Simulation summary

hexagonal TiMoN$_{2}$ [P6$_{3}$/mmc], -3% isotropic strain within the (0001) plane; DFT-r2SCAN; volume: 9.3 A^3/atom
rhombohedral CdHgSeTe [R3m]; DFT (LDA); volume: 30.7 A^3/atom
rhombohedral Y$_{2}$Ni$_{2}$SiTe [R3m]; PET-MAD-S 1.6 (machine-learned potential); volume: 19.9 A^3/atom
orthorhombic SnZr$_{2}$SiO$_{8}$ [Cmm2]; r2SCAN+rVV10; volume: 11.2 A^3/atom
hexagonal TaVN$_{2}$ [P$\bar{6}$], +1.5% strain applied along the [1$\bar{1}$00] axis; SevenNet-0 (machine-learned potential); volume: 10.6 A^3/atom
orthorhombic TaW$_{2}$ [Fmmm], +1.2% strain applied along the [001] axis; MACE-MPA-0 (machine-learned potential); volume: 16.8 A^3/atom
rhombohedral ordered Zn$_{3}$P$_{0.5}$As$_{1.5}$ [R$\bar{3}$m]; DFT-PBEsol; volume: 19.3 A^3/atom
Cu4HfSnO8 [P2/m]; SevenNet-l3i5 (machine-learned potential); volume: 11.9 A^3/atom
tetragonal ordered Mg$_{0.25}$Zn$_{0.75}$O [I$\bar{4}$2m], +3% isotropic strain within the (100) plane; DFT-PBE; volume: 12.4 A^3/atom
orthorhombic TiSO$_{5}$ [Pnma], +2% strain applied along the [010] axis; rSCAN; volume: 13.8 A^3/atom; vs experiment: unstrained TiSO5 (Pnma): volume = 12.95 Å³/atom (298 K, diffraction)
NiPd2In [F-43m], at 6 GPa; PET-OMAD-S (machine-learned potential); volume: 14.3 A^3/atom
tetragonal Pd$_{2}$NiP [I$\bar{4}$]; DFT-PBE; volume: 13.4 A^3/atom
rhombohedral ordered RuGe$_{0.25}$Si$_{0.75}$ [R3], -1.5% strain applied along the [0001] axis; DFT-r2SCAN; volume: 13.3 A^3/atom
rhombohedral MnMgC$_{2}$O$_{6}$ [R$\bar{3}$]; DFT-PBE; volume: 10.1 A^3/atom
tetragonal TiO$_{2}$ [P4$_{2}$/nmc], P = 7.5 GPa; CHGNet 0.3.0 (machine-learned potential); volume: 9.8 A^3/atom; vs experiment: TiO2 (P42/mnm) at ambient pressure: volume = 10.41 Å³/atom (diffraction)
trigonal ordered Hg$_{0.375}$Zn$_{0.625}$S [P3m1]; MACE-MPA-0 (machine-learned potential); volume: 22.6 A^3/atom
orthorhombic RuNbO$_{4}$ [Cmmm], -0.8% strain applied along the [100] axis; MACE-MPA-0 (machine-learned potential); volume: 11.6 A^3/atom
trigonal In$_{5}$AlSb$_{6}$ [P3m1]; PET-OMat-S (machine-learned potential); volume: 35.4 A^3/atom
rutile NbO$_{2}$; DFT-PBEsol (remark: doubtful); volume: 11.6 A^3/atom; vs experiment: NbO2 (I41/a): volume = 11.69 Å³/atom (diffraction)
rhombohedral Ni$_{3}$CuAl$_{4}$ [R$\bar{3}$m]; rVV10; volume: 12.5 A^3/atom
monoclinic Sc$_{3}$NiBC$_{3}$ [Cm]; DFT-PBE; volume: 11.7 A^3/atom
WC-type NbN [P$\bar{6}$m2], P = 12 GPa; DFT-PBE; volume: 10.6 A^3/atom; vs experiment: NbN (P-6m2) at ambient pressure: volume = 10.44 Å³/atom (diffraction)
trigonal ordered CdS$_{0.5}$Se$_{0.5}$ [P3m1]; DFT-r2SCAN; volume: 27.1 A^3/atom
trigonal MgZn$_{2}$O$_{3}$ [P$\bar{3}$m1]; SevenNet-0+D3(BJ) (machine-learned potential); volume: 9.7 A^3/atom